DFT results

Crystal; Symmetry; Case; experiment; Method; Remark; Result
Mn2 Ni1 Rh9; P4/mmm, tetragonal; -; -; r²SCAN; doubtful; "density of states within about 0.4 eV of the Fermi energy 1.180 states/eV per atom; spin polarisation of the electronic states near the Fermi level 37.43 %; highest spin moment of any atom 3.809 μ_B"
Pd12 V1 Y3; P4/mmm, tetragonal; neutral vacant Pd site (site 5 of 5), 32-site supercell, all Δμ = 0 relative to the elemental phases; -; MACE-MPA-0 (machine-learned potential); -; ΔEf 1.5 eV
Ag5 Mg1 Sr1; -; (100)-oriented film, ca. 7 Å thick; -; BLYP; -; electron work function 3.4 eV
TaRh2Ni; I4/mmm; -; -; MACE-MPA-0 (machine-learned potential); -; formation energy -0.5 eV atom⁻¹
As1 In6 P4 Sb1; P3m1, trigonal; Ge dopant on an As site, sublattice concentration 1/4; -; AM05; doubtful: it includes the strain energy of another functional's geometry; energy of substitution 0.8 eV
ordered PbSe0.5S0.5; P4/nmm, tetragonal; Ag dopant on a Pb site (next to 1 S and 5 Se), sublattice concentration 1/16; -; PBEsol; doubtful; energy of substitution 1.2 eV
TlSbTeO6; P312; -; -; HISS; -; electron effective mass m* 0.40 mₑ
FePt2Cu; Pmmm; Mn substituting for Fe, 1 in 8; -; MACE-MPA-0 (machine-learned potential); -; energy of substitution -0.6 eV
potassium hexachloroniobate(IV); P-3m1, trigonal; (10-10) surface, 11.9-Å-thick slab; -; LDA; -; density of states within about 0.2 eV of the Fermi energy 1.163 states/eV per atom
Ca3 La1 O12 Ti4; Pm, monoclinic; vanadium dopant on a Ti site (site 2 of 2), sublattice concentration 1/8; -; HSE06; doubtful: it includes the strain energy of another functional's geometry; energy of substitution 0.6 eV
Ag5 Au4 In1 Sn2; P3m1, trigonal; neutral Sn on the In site, 48-site supercell, all Δμ = 0 relative to the elemental phases; -; HSE06; doubtful: it includes the strain energy of another functional's geometry; ΔEf 0.3 eV
Al1 Ga1 Pd1 Ru1; F-43m, cubic; Si dopant on a Ga site, sublattice concentration 1/8; -; HSE06; doubtful: it includes the strain energy of another functional's geometry; energy of substitution 0.4 eV
Ga2Al2NP3; R3m; (11-20) surface, 3.7 Å film; -; r²SCAN; -; ionization energy 6.0 eV
Br2 Ge1 I1 Rb1; P21/m, monoclinic; neutral vacant Rb site, 30-site supercell, all Δμ = 0 relative to the elemental phases; -; LDA; doubtful: it includes the strain energy of another functional's geometry; ΔEf 4.7 eV
H4 Pt1 Sr1; Immm, orthorhombic; -; -; GLLB-SC; -; orientationally averaged effective hole mass (harmonic average) 0.691 mₑ
Pt10In5Ga; P2/m; -; -; r²SCAN; -; "density of states within about 0.4 eV of the Fermi energy 0.305 states/eV per atom; Hill-averaged shear modulus GH 40.71 GPa; Hill-averaged Young's modulus 113.7 GPa; alloy formation enthalpy from the Pbam parent compounds Pt5Ga3 and Pt5In3 -2.348 meV atom⁻¹; Poisson's ratio (Hill) 0.397; longitudinal wave speed cL in a polycrystal 3.829 km/s"
Au1 Cu1 In1 Sn3; P3m1, trigonal; neutral vacant Au site (next to 1 Au, 1 In and 6 Sn), 36-site supercell, all Δμ = 0 relative to the elemental phases; -; PBEsol; -; ΔEf 0.7 eV
InGa2Al5N8; Pmm2; neutral Ga-on-Al antisite (site 4 of 4), 32-atom cell, from the pure elements; -; HSE06; doubtful: it includes the strain energy of another functional's geometry; ΔEf 2.5 eV
Ge1 Hf1 Ti1; P-62m, hexagonal; -; -; HSE06; doubtful: it includes the strain energy of another functional's geometry; formation energy -0.8 eV atom⁻¹
AlB2-type MgB2; P6/mmm; Ti substituting for Mg, 1 in 8; -; r²SCAN; -; density of states within about 0.4 eV of the Fermi energy 0.230 states/eV per atom
Hf3TiS4Se4; -; sheet; -; HSE06; -; ionization energy 6.3 eV
Zr2TiN; Immm; -; -; PBEsol; -; density of states within about 0.4 eV of the Fermi energy 0.751 states/eV per atom
HfGeO4; I41/a; (101) surface, 8.8 Å film; -; r²SCAN; -; γ_surf 1.8 J m⁻²
Cs3 O4 Re1; I-42m, tetragonal; (100) surface, 16.8-Å-thick slab; -; r²SCAN; -; γ_surf 0.3 J m⁻²
Mg1 S2 Se1 Zn2; P3m1, trigonal; neutral vacant Zn site (site 2 of 4), 48-site supercell, all Δμ = 0 relative to the elemental phases; -; PET-OMat-S (machine-learned potential); -; ΔEf 3.5 eV
As1 Co1 Hf1; Pnma, orthorhombic; (100) surface, 9.6-Å-thick slab; -; PET-OMat-S (machine-learned potential); -; γ_surf 1.8 J m⁻²
wolframite-type nickel molybdate; -; -; NiMoO4 (C2/m): ordered moment 1.45 μB (for Ni, 1.5 K, neutron powder diffraction); SOGGA; not the ground state; highest spin moment of any atom 1.495 μ_B
Fe5 Ni1 Pt2; Pbam, orthorhombic; neutral vacant Ni site, 32-site supercell, all Δμ = 0 relative to the elemental phases; -; HSE06; doubtful: it includes the strain energy of another functional's geometry; ΔEf 1.8 eV
Mn3Si; Fm-3m; Cr substituting for Si, 1 in 8; -; SevenNet-l3i5 (machine-learned potential); doubtful: the cells may differ in a second way, such as a distortion that only some of them made, so their differences needn't come from the stated change; energy of substitution 1.2 eV
Cu2 O3 Zn1; Pmmn, orthorhombic; (100) surface, 5.9-Å-thick slab; -; r²SCAN; -; γ_surf 1.1 J m⁻²
Ag1 Cl6 Rb2 Rh1; Fm-3m, cubic; (110) surface, 10.5-Å-thick slab; -; r²SCAN; -; "mean nearest-neighbour distance 2.597 Å; vertical distance between the film's topmost and bottommost nuclei 10.43 Å; min. internuclear distance 2.312 Å"
Nb2PN; P63/mmc; Se substituting for P, 12.5% Se; -; PBEsol; -; density of states within about 0.4 eV of the Fermi energy 0.526 states/eV per atom